NaPt2Se3 (P-3m1, trigonal) by r2SCAN+rVV10 => average volume per atom 22.2 Å^3/atom
Hf4CoBi2 (I4/mcm) by r2SCAN => average volume per atom 22.4 Å^3/atom
Sc4SeS4 (I4/m) by r2SCAN => average volume per atom 19.9 Å^3/atom
Ba2Sn (Pnma, orthorhombic) by r2SCAN => average volume per atom 44.5 Å^3/atom
ScWO4 (P-1, triclinic) by r2SCAN => average volume per atom 11.5 Å^3/atom
CaSn3Te4 (Pm-3m) by optB86b-vdW => average volume per atom 32.0 Å^3/atom
TiWB (Fmmm, orthorhombic) by r2SCAN => average volume per atom 12.2 Å^3/atom
HgIn2S4 (Fd-3m) by r2SCAN+rVV10 => average volume per atom 23.1 Å^3/atom; vs lab value: volume 22.57 Å³/atom (diffraction)
Sn4P3 (R-3m, rhombohedral) by r2SCAN => average volume per atom 23.3 Å^3/atom
Fe2CoGa4 (C2/m, monoclinic) by r2SCAN => average volume per atom 13.7 Å^3/atom
SrSe2S (P-42_1m, tetragonal) by r2SCAN+rVV10 => average volume per atom 24.9 Å^3/atom
Ca3Mg2Fe(CO3)6 (P-1, triclinic) by r2SCAN+U => average volume per atom 10.8 Å^3/atom
Sc8As4Se3 (C2/m, monoclinic) by r2SCAN => average volume per atom 21.3 Å^3/atom
Ba2PtSi3 (Fmmm, orthorhombic) by r2SCAN => average volume per atom 25.6 Å^3/atom
PbMg18Hg17S36 (C2, monoclinic) by r2SCAN => average volume per atom 24.5 Å^3/atom
LaVO3 (Pnma, orthorhombic) by r2SCAN+U => average volume per atom 12.1 Å^3/atom; vs lab value: volume 12.11 Å³/atom (diffraction)
Al7Ta16AsO48 (Fmmm, orthorhombic), no spin by r2SCAN => average volume per atom 10.8 Å^3/atom
ordered Hg0.25Cd0.75Se (P-43m, cubic) by r2SCAN+rVV10 => average volume per atom 28.5 Å^3/atom
Mg8Au6Zn (R-3, rhombohedral) by r2SCAN => average volume per atom 19.6 Å^3/atom
Ba4BiInO8 (Cmmm, orthorhombic) by PBEsol => average volume per atom 17.0 Å^3/atom
Gd5Pd2Sb (I4/mcm, tetragonal) by r2SCAN => average volume per atom 26.5 Å^3/atom
PbY2Te4 (P2/m) by r2SCAN+rVV10 => average volume per atom 35.3 Å^3/atom
SrNi2Ge (P6_3/mmc, hexagonal) by r2SCAN => average volume per atom 19.0 Å^3/atom
Mg2RhAs (F-43m, cubic) by r2SCAN => average volume per atom 16.0 Å^3/atom
Mn2RhSe4 (C2/m) by r2SCAN => average volume per atom 19.4 Å^3/atom
ScCoGe (Pnma), no spin by r2SCAN => average volume per atom 15.2 Å^3/atom
CaZr3N4 (I4/mmm, tetragonal) by r2SCAN+rVV10 => average volume per atom 12.3 Å^3/atom
Zr3CAs (Cmcm, orthorhombic) by r2SCAN => average volume per atom 17.3 Å^3/atom
Ti5B6 (Cmmm, orthorhombic) by r2SCAN => average volume per atom 10.0 Å^3/atom
Tl2Cu2SnTe4 (Fmm2, orthorhombic) by r2SCAN+rVV10 => average volume per atom 28.4 Å^3/atom
zinc-blende CdTe by r2SCAN+rVV10 => average volume per atom 34.6 Å^3/atom; vs lab value: volume 34.01 Å³/atom (diffraction)
YTeF (Cmcm) by r2SCAN => average volume per atom 24.9 Å^3/atom